DFT results

cubic perovskite lead zirconium oxide / DFT-PBEsol / volumetric mass density 8.089 g cm⁻³ / mean nearest-neighbour distance 2.243 angstrom / lattice constant a 4.143 angstrom / ⟨d_NN⟩ (Zr site, 6-fold coordination) 2.072 angstrom [observed: density 7.9826 g/cm³ (cubic perovskite, 520 K, X-ray density from lattice constant), a = 4.16 Å (cubic perovskite, paraelectric, 523 K)]
copper(II) oxide (CuO) (space group P4_2/mnm, No. 136) / DFT (LDA) / volumetric mass density 5.875 g cm⁻³ / mean nearest-neighbour distance 1.877 angstrom / lattice constant a 5.528 angstrom / unit-cell parameter c 2.943 angstrom / ⟨d_NN⟩ (Cu site, 4-fold coordination) 1.909 angstrom [observed: CuO (monoclinic, C2/c): density 6.45 g/cm³ (293 K)]
zirconium monosilicide (ZrSi) (space group Cmcm, No. 63) / DFT-PBE / volumetric mass density 4.790 g cm⁻³ / mean nearest-neighbour distance 2.753 angstrom / lattice constant a 3.740 angstrom / b 6.471 angstrom / unit-cell parameter c 6.836 angstrom / ⟨d_NN⟩ (Zr site, 10-fold coordination) 3.083 angstrom [observed: a = 3.752, b = 9.9, c = 3.749 Å (powder, Debye-Scherrer X-ray diffraction, on the paper's own axes); ZrSi (FeB type, Pnma): density 5.66 g/cm³]
TiRuO3 (space group R-3) / DFT-r2SCAN / volumetric mass density 6.263 g cm⁻³ / mean nearest-neighbour distance 1.992 angstrom / lattice constant a 5.272 angstrom / unit-cell parameter c 13.02 angstrom / minimum Ru–neighbor distance d_min 2.086 angstrom
HfTiSiGeO8 (space group Imm2) / DFT-PBEsol / volumetric mass density 6.286 g cm⁻³ / mean nearest-neighbour distance 1.858 angstrom / lattice constant a 6.367 angstrom / b 6.470 angstrom / unit-cell parameter c 5.836 angstrom / ⟨d_NN⟩ (Ti site, 6-fold coordination) 1.961 angstrom
ordered In0.75Al0.25As (space group Cc, No. 9) / DFT-r2SCAN / volumetric mass density 5.170 g cm⁻³ / mean nearest-neighbour distance 2.546 angstrom / lattice constant a 14.69 angstrom / b 8.482 angstrom / unit-cell parameter c 7.338 angstrom / lattice angle β of the conventional cell 109.4 degrees
zinc-blende mercury oxide / DFT-PBE / volumetric mass density 9.645 g cm⁻³ / mean nearest-neighbour distance 2.296 angstrom / lattice constant a 5.303 angstrom / ⟨d_NN⟩ (Hg site, 4-fold coordination) 2.296 angstrom [observed: HgO (Pnma): density 11.03 g/cm³ (powder, 300.5 K, yellow form)]
Mg2ZrHfO6 (space group P4/mmm) / DFT-PBE / volumetric mass density 5.036 g cm⁻³ / mean nearest-neighbour distance 2.209 angstrom / lattice constant a 5.781 angstrom / unit-cell parameter c 4.087 angstrom / ⟨d_NN⟩ (Mg site, 12-fold coordination) 2.891 angstrom
Ca2TiSnO6 (space group P4mm) / DFT-PBEsol / volumetric mass density 4.554 g cm⁻³ / mean nearest-neighbour distance 2.033 angstrom / lattice constant a 3.901 angstrom / mean distance between the Ca site and its first-shell neighbors 2.701 angstrom
Pt2TaSi (space group Pmc21) / DFT-PBE / volumetric mass density 15.59 g cm⁻³ / mean nearest-neighbour distance 2.531 angstrom / lattice constant a 4.504 angstrom / b 5.050 angstrom / unit-cell parameter c 5.612 angstrom / ⟨d_NN⟩ (Ta site, 8-fold coordination) 2.821 angstrom
WRuP2Cl2 (space group P-6m2, No. 187) / rev-vdW-DF2 / volumetric mass density 6.606 g cm⁻³ / mean nearest-neighbour distance 2.473 angstrom / lattice constant a 3.021 angstrom / unit-cell parameter c 13.28 angstrom / ⟨d_NN⟩ (Ru site, 6-fold coordination) 2.404 angstrom
MnCoPtNi (space group Pmmm, No. 47) / DFT-PBEsol / volumetric mass density 12.82 g cm⁻³ / mean nearest-neighbour distance 2.548 angstrom / lattice constant a 3.594 angstrom / b 3.614 angstrom / unit-cell parameter c 3.666 angstrom / ⟨d_NN⟩ (Mn site, 12-fold coordination) 2.563 angstrom